Computed values

crystal & symmetry & case & theory & result & lab value \\
\hline
CsYSnCl6 & P312 & - & HSE06 & calculated band gap 4.82 eV & - \\
beta-B2O3 & Cmc21 & - & HSE06+BSE & binding energy of the lowest zero-momentum exciton 1.262 eV; excitation energy of the lowest-lying bright excitonic state 9.841 eV; n_BSE(589 nm) 1.685 & B2O3 (amorphous): refractive index = 1.485 (at 589 nm) \\
CSi3 & Cm & - & HISS & cell volume per atom 14.3 Å³/atom & - \\
AsGa2Sb & P3m1 & -1.2% uniaxial deformation along [11-20] & HSE06 & calculated E_g (direct) 0.172 eV; strain energy 1.456 meV atom⁻¹; σ (uniaxial, tension positive) -1.466 GPa & unstrained GaAs0.5Sb0.5 (alloy, F-43m): band gap = 0.81 eV \\
AlAs3BGaInN & P1 & - & PET-MAD-S 1.6 (machine-learned potential) & Voigt–Reuss–Hill shear modulus 53.36 GPa; Young's modulus E in the Hill approximation 134.4 GPa; highest Γ-point phonon frequency of the simulation cell 801.4 1/cm; alloy formation enthalpy from the I-4 parent compounds InGaAlBAs4 and InGaAlBN4 132.1 meV atom⁻¹; ν_VRH 0.260; polycrystalline longitudinal sound velocity 5.565 km s⁻¹ & - \\
Zr4C3N & Pm-3m & - & LDA & formation energy -1.29 eV/atom & - \\
SSiZr & P4/nmm & - & PBEsol & cell volume per atom 16.6 Å³/atom & volume = 16.95 Å³/atom (diffraction) \\
Cu2HgS4Sn & I-42m & - & PET-OMat-S (machine-learned potential) & lowest zone-center optical phonon frequency (negative if imaginary) 43.55 1/cm & - \\